Computed values

triclinic Br<sub>3</sub>Hg<sub>2</sub>I<sub>5</sub>Mo<sub>3</sub> (#2) by HSE -> theoretical band-gap energy 2.19 eV
orthorhombic Ba<sub>2</sub>CdO<sub>3</sub> (#71) by r2SCAN+rVV10 -> volume per atom 18.6 Å³ per atom
cubic As<sub>3</sub>Ga<sub>4</sub>Ge(110) surface (#215) by r²SCAN -> molecular H<sub>2</sub>O adsorption energy (DFT, r2SCAN) -0.86 eV
alpha-TeO2 (P41212) by r²SCAN -> clamped-ion permittivity ε<sub>∞</sub> computed with the r2SCAN functional 5.00 [lab value: electronic permittivity = 5.38 (alpha, tetragonal paratellurite, single crystal, along c, 300 K, FT-IR reflectance)]
SmNi4Si(201) surface (#65), spin polarization neglected by r²SCAN -> electron work function 4.07 eV
MgSi4C4O (P3m1) by r2SCAN+rVV10 -> theoretical direct gap E<sub>g</sub>^dir 2.59 eV
rhombohedral Bi<sub>12</sub>HfO<sub>24</sub>OsY<sub>2</sub> (#148) by r²SCAN -> volume per atom 17.0 Å³ per atom
tetragonal As<sub>8</sub>Na<sub>2</sub>Sn<sub>2</sub>Zn<sub>7</sub> (#115) by r2SCAN+rVV10 -> ΔE<sub>f</sub> -0.32 eV per atom
cubic Cs<sub>2</sub>GdH<sub>6</sub>Na (#225) by r²SCAN -> theoretical direct gap E<sub>g</sub>^dir 3.06 eV
orthorhombic Cu<sub>5</sub>NaS<sub>3</sub> (#63) by r2SCANh -> theoretical direct gap E<sub>g</sub>^dir 1.62 eV, volumetric mass density 4.76 g/cm³, energy relative to competing phases 22 meV per atom [lab value: Cu5NaS3 (P6322): optical gap = 0.49 eV (hydrothermally synthesised, diffuse reflectance)]
hexagonal AsGeInS (#186) by r2SCAN+rVV10 -> energy relative to competing phases 49 meV per atom
triclinic Ca<sub>2</sub>LiMn<sub>2</sub>NaO<sub>24</sub>P<sub>6</sub>V<sub>4</sub> (#1), gap: HSE06, wavelength: 589, thickness: 500 by r2SCAN+U with independent particles and HSE06's gap, at long wavelengths -> long-wavelength refractive index (IPA) 1.73, IPA birefringence Δn(0) in the static limit 0.011
NiAlBO4 (Pnma) by r2SCAN+U -> ΔE<sub>f</sub> -2.55 eV per atom
monoclinic As<sub>15</sub>Ga<sub>15</sub>MnSe (#8) by r²SCAN -> volumetric mass density 5.13 g/cm³, energy relative to competing phases 163 meV per atom, cohesive energy of the solid 3.18 eV per atom, density of states at the Fermi energy 0.09 per eV per atom
trigonal AlCo<sub>3</sub>Fe<sub>2</sub>(11-20) surface (#164) by RPBE -> E<sub>ads</sub>(H) from RPBE -0.61 eV, E<sub>ads</sub>(N) from RPBE -0.60 eV, RPBE adsorption energy of H relative to that of N -0.01 eV
Cs11La13N2Se3S20 (Pm) by r²SCAN -> ΔE<sub>f</sub> -2.10 eV per atom
tetragonal LaO<sub>4</sub>Pa(111) surface (#141) by r²SCAN -> surface energy 0.90 J/m²
monoclinic C<sub>17</sub>CsNb<sub>30</sub>O<sub>6</sub> (#12) by r²SCAN -> magnetic moment per atom 0.00 μB/atom
orthorhombic KLaO<sub>4</sub>Si (#62) by r²SCAN -> ΔE<sub>f</sub> -3.19 eV per atom
gamma′-Ni<sub>3</sub>Ti by r²SCAN -> magnetic moment per atom 0.00 μB/atom
monoclinic AgAlBiCaY<sub>4</sub> (#11) by r²SCAN -> volumetric mass density 5.32 g/cm³, energy relative to competing phases 65 meV per atom, cohesive energy of the solid 3.89 eV per atom, density of states at the Fermi energy 0.67 per eV per atom
orthorhombic BaO<sub>4</sub>RbSb (#62) by HSE -> theoretical direct gap E<sub>g</sub>^dir 4.55 eV, bandgap calculated with spin–orbit coupling (SOC) 4.55 eV
monoclinic Br<sub>32</sub>Ca<sub>16</sub>CrCs<sub>15</sub>I<sub>16</sub> (#8) by r2SCAN0 -> ΔE<sub>f</sub> -2.15 eV per atom
cubic AcB<sub>6</sub> (#221), hydrogen interstitial defect (H<sub>i</sub>) by revTPSS (remark: in a cell of 14 atoms) -> binding energy for single-H insertion -1.57 eV, excess volume of the cell with one added H atom over the pristine cell 3.4 Å3